DFT results

## Ag3Al4Cu6Rh3 (space group Cm, #8)
MACE-MPA-0 (machine-learned potential) results
ΔH_f: -0.26 eV per atom

## CoPd3 (space group P63/mmc, #194)
LAK results
DOS within ~0.2 eV of E_F: 1.006 states/eV per atom
spin polarization ratio near the Fermi energy: -80.81 %
largest local magnetic moment (spin contribution): 2.356 Bohr magnetons
experimental value: CoPd3 (phase not stated): ordered moment = 2 μB (for Co, neutron diffraction)

## MnH12TeO9 (space group R3), at 3 GPa
mBEEF results
largest local magnetic moment (spin contribution): 4.623 Bohr magnetons

## Al2PbZrO6 (space group R3)
BLYP results
remark: doubtful: it includes the strain energy of another functional's geometry
ΔH_f: -2.83 eV per atom

## In3AsSb2 (space group Cm)
SG4 results
computed energy gap: 0.00 eV

## CdGaMgTi (space group Pmmm, #47), (010) biaxial strain, ε = -1.5%
r²SCAN results
atomic volume: 17.4 Å³/atom

## double perovskite Ba2FeMoO6 (space group Fm-3m), -2.4% biaxial strain in the (110) plane
WC results
magnetization M: 0.40 μ_B/atom
experimental value: unstrained Ba2FeMoO6 (Fm-3m): saturation moment per atom = 0.39 μB (powder, 5 K, SQUID magnetometry at 5 T)

## F2NbO (space group P4/mmm, #123)
AM05 results
atomic volume: 16.0 Å³/atom

## GaIn2Zr3 (space group P4/mmm, #123), -2.25% uniaxial deformation along [100], cell otherwise fixed
r²SCAN results
⟨d_NN⟩: 2.978 angstrom
shortest center-to-vertex distance in the Ga coordination polyhedron: 2.910 angstrom
largest Ga–ligand distance in the first coordination shell: 3.116 angstrom

## Nb2Rh (space group Fmmm)
HISS results
transverse wave speed c_T in a polycrystalline solid: 2.133 km/s
Debye temperature Θ_D from the average sound velocity: 283.8 K

## V5NiSi2 (space group P-4m2)
RPA@r2SCAN results
ΔH_f: -0.39 eV per atom

## ferruccite (sodium fluoroborate) (space group Cmcm, #63), +1.2% axial strain in the [001] direction
DFT-LDA results
total energy per atom referenced to zero strain: 0.419 meV atom⁻¹
applied uniaxial stress (σ > 0 for tension): 0.990 GPa

## Ge3SSe5 (space group P31m)
rev-vdW-DF2 results
elastic stiffness coefficient c44: 8.58 GPa
polycrystalline Poisson's ratio ν (Hill average): 0.290

## BaO6Rh2Sr (space group P3m1, #156), (0001) biaxial strain, ε = +2.4%
vdW-DF-C09 results
DOS within ~0.2 eV of E_F: 0.590 states/eV per atom

## BiLi (space group P63/mmc, #194)
MS2 results
remark: doubtful: it includes the strain energy of another functional's geometry
ΔH_f: -0.20 eV per atom

## NaO5PZr (space group C2/c, #15)
DD-RSH-CAM results
computed energy gap: 7.94 eV